Computed values

GFN1-xTB (tight binding) run on hcp Ru, under uniaxial strain of +0.75% in the [11-20] direction finished: volume = 14.1 Å³/atom; vs experimental value: unstrained Ru (P63/mmc): volume = 13.57 Å³/atom (diffraction)
vdW-DF run on hexagonal Zr4C2SbS (P-6m2) finished: volume = 17.4 Å³/atom
r2SCAN run on tetragonal W2Co4CuNi (P4/nmm) finished: volume = 11.6 Å³/atom
SG4 run on KBa2BiO5 (Immm) finished: volume = 18.6 Å³/atom
PET-OMAD-S (machine-learned potential) run on tetragonal LaRuC2 (P41) finished: volume = 14.8 Å³/atom
PBEsol run on tetragonal Ti2MnIr2PdGa2 (P-4m2) finished: volume = 13.7 Å³/atom
PBEsol run on orthorhombic CuAuSn8 (C222) finished: volume = 24.0 Å³/atom
LDA run on L21 MnCo2Ge finished: volume = 10.9 Å³/atom